Simulation summary

Task: estimate the DFT (PBE) result for MoRu3 (P63/mmc).
Answer: density of states within about 0.2 eV of the Fermi level 0.966 states/eV per atom

Q: What does DFT (PBE) give for AuIn4 (Ccce) (-1.5% isotropic strain within the (001) plane)?
A: The density of states within about 0.2 eV of the Fermi level is 0.410 states/eV per atom, the energy relative to the unstrained cell is 2.763 meV/atom and the mean in-plane stress, positive in tension is -1.134 GPa.

Task: estimate the DFT (r2SCAN) result for beta-Si2Sr (I41/amd) (under uniaxial strain of -1.2% in the [001] direction).
Answer: density of states within about 0.2 eV of the Fermi level 0.284 states/eV per atom, energy relative to the unstrained cell 1.591 meV/atom and uniaxial stress, positive in tension -1.793 GPa

Q: What does RPBE give for AgMn3Ni2P3 (Amm2) (+1.6% isotropic strain within the (001) plane)?
A: The density of states within about 0.2 eV of the Fermi level is 0.692 states/eV per atom, the spin polarisation near the Fermi level is -26.58 % and the largest spin moment on one atom is 2.556 μB.

Task: estimate the DFT (r2SCAN) result for CuNiTi2 (P21/m).
Answer: density of states within about 0.2 eV of the Fermi level 0.667 states/eV per atom

Task: estimate the DFT (PBE) result for Ag6InSn (P4/mmm) (+1.5% biaxial strain in the (001) plane) (remark: doubtful).
Answer: density of states within about 0.2 eV of the Fermi level 0.327 states/eV per atom and energy relative to the unstrained cell 0.588 meV/atom

Q: What does DFT (PBE) give for Mn3NRh (Pm-3m) (remark: doubtful)?
A: The density of states within about 0.2 eV of the Fermi level is 1.281 states/eV per atom.

Task: estimate the DFT (r2SCAN) result for HfN5TaTi3 (R3m).
Answer: density of states within about 0.2 eV of the Fermi level 0.390 states/eV per atom

Q: What does vdW-DF give for a free-standing 2D crystal of IrO2?
A: The density of states within about 0.2 eV of the Fermi level is 0.901 states/eV per atom.

Task: estimate the RPBE result for Fe5Co4Ni (Cmmm) (+2.4% biaxial strain in the (001) plane).
Answer: density of states within about 0.2 eV of the Fermi level 0.885 states/eV per atom, spin polarisation near the Fermi level -70.39 % and largest spin moment on one atom 2.787 μB

Q: What does DFT (LDA) give for Ni2InSb (P21)?
A: The density of states within about 0.2 eV of the Fermi level is 0.475 states/eV per atom.

Task: estimate the DFT (PBEsol) result for AgCuIn (P3m1).
Answer: density of states within about 0.2 eV of the Fermi level 0.250 states/eV per atom and mean Fermi velocity 11.44 10⁵ m/s

Q: What does DFT (LDA) give for NbSi2Ti (Pmmm)?
A: The density of states within about 0.2 eV of the Fermi level is 0.588 states/eV per atom and the mean Fermi velocity is 4.616 10⁵ m/s.

Q: What does DFT (PBE) give for ClCu2F (P4/mmm) (remark: doubtful)?
A: The density of states within about 0.2 eV of the Fermi level is 0.068 states/eV per atom.

Q: What does vdW-DF give for ordered NbS0.5Se1.5 (P3m1)?
A: The density of states within about 0.2 eV of the Fermi level is 1.029 states/eV per atom.

Q: What does DFT (r2SCAN) give for W3Mo (R-3m) (+1% biaxial strain in the (0001) plane)?
A: The density of states within about 0.2 eV of the Fermi level is 0.438 states/eV per atom, the mean Fermi velocity is 8.016 10⁵ m/s, the energy relative to the unstrained cell is 5.208 meV/atom and the mean in-plane stress, positive in tension is 5.285 GPa.

Q: What does rev-vdW-DF2 give for GeSi2Ti2Zr (Cmmm) (+1.5% strain along the [100] axis, no transverse cell relaxation)?
A: The density of states within about 0.2 eV of the Fermi level is 0.553 states/eV per atom, the energy relative to the unstrained cell is 2.481 meV/atom and the uniaxial stress, positive in tension is 3.152 GPa.

Task: estimate the DFT (LDA) result for Co4CuNi3 (Pmmm) (under uniaxial strain of +1.5% in the [010] direction).
Answer: density of states within about 0.2 eV of the Fermi level 1.189 states/eV per atom, spin polarisation near the Fermi level -71.18 %, largest spin moment on one atom 1.636 μB, energy relative to the unstrained cell 1.409 meV/atom and uniaxial stress, positive in tension 3.252 GPa

Q: What does DFT (r2SCAN) give for Bi2I3P3Sb2 (Cm)?
A: The density of states within about 0.2 eV of the Fermi level is 0.287 states/eV per atom.

Q: What does LDA (VWN) give for face-centered cubic Pd?
A: The density of states within about 0.2 eV of the Fermi level is 2.124 states/eV per atom, the mean Fermi velocity is 3.018 10⁵ m/s, the Drude plasma energy (mean over directions) is 7.499 eV and the resistivity times mean free path, ρλ (mean over directions) is 4.031 10⁻¹⁶ Ω m².
Experiment gives Pd (Fm-3m) a plasma energy of 5.46 eV (Drude fit by eye to infrared optical constants).

Q: What does DFT (LDA) give for hcp Tm (remark: doubtful: the result may have an error that comes from the set-up or the analysis)?
A: The density of states within about 0.2 eV of the Fermi level is 10.41 states/eV per atom, the mean Fermi velocity is 0.353 10⁵ m/s and the spin polarisation near the Fermi level is -91.65 %.

Task: estimate the PBE+D3 result for Ag5Cu2In3 (Pm).
Answer: density of states within about 0.2 eV of the Fermi level 0.334 states/eV per atom

Task: estimate the r2SCAN+rVV10 result for HfO4W (Cmmm).
Answer: density of states within about 0.2 eV of the Fermi level 0.754 states/eV per atom

Task: estimate the r2SCAN+rVV10 result for LaMnPS (P4/nmm) (pressure: 4 GPa).
Answer: density of states within about 0.2 eV of the Fermi level 0.299 states/eV per atom, spin polarisation near the Fermi level 5.95 % and largest spin moment on one atom 1.919 μB

Task: estimate the DFT (PBE) result for delta-Ni3Ta (under uniaxial strain of -1.2% in the [001] direction).
Answer: density of states within about 0.2 eV of the Fermi level 0.613 states/eV per atom

Task: estimate the DFT (PBEsol) result for AuCdMg2 (Fm-3m).
Answer: density of states within about 0.2 eV of the Fermi level 0.282 states/eV per atom, mean Fermi velocity 12.85 10⁵ m/s, shear modulus (Hill average) 24.37 GPa, Young's modulus (Hill average) 65.75 GPa, elastic constant C11 81.91 GPa and elastic constant C12 67.93 GPa

Task: estimate the DFT (LDA) result for Au (R-3m).
Answer: density of states within about 0.2 eV of the Fermi level 0.292 states/eV per atom and mean Fermi velocity 12.68 10⁵ m/s

Q: What does DFT (r2SCAN) give for AgCl2F2In (P4mm) (pressure: 2 GPa)?
A: The density of states within about 0.2 eV of the Fermi level is 0.187 states/eV per atom.

Task: estimate the DFT (PBEsol) result for Co8PdRu (P2/m) (-3% isotropic strain within the (010) plane).
Answer: density of states within about 0.2 eV of the Fermi level 1.287 states/eV per atom, spin polarisation near the Fermi level -30.58 %, largest spin moment on one atom 1.703 μB and mean in-plane stress, positive in tension -13.88 GPa

Task: estimate the revPBE result for HfNb2Si3 (Cmmm).
Answer: density of states within about 0.2 eV of the Fermi level 0.491 states/eV per atom

Task: estimate the DFT (LDA) result for NbSiC2 (R3m).
Answer: density of states within about 0.2 eV of the Fermi level 0.474 states/eV per atom and mean Fermi velocity 3.305 10⁵ m/s

Task: estimate the DFT (PBE) result for fcc Ir (Fm-3m).
Answer: density of states within about 0.2 eV of the Fermi level 0.962 states/eV per atom, mean Fermi velocity 7.583 10⁵ m/s, shear modulus (Hill average) 224.0 GPa, Young's modulus (Hill average) 553.3 GPa, elastic constant C11 588.1 GPa and elastic constant C12 228.3 GPa
In the lab, it shows a shear modulus of 210 GPa (fcc, 293 K), a Young's modulus of 527 GPa (fcc, 293 K, dynamic), a C11 of 580 GPa (single crystal, 300 K) and a C12 of 242 GPa (fcc, 298 K).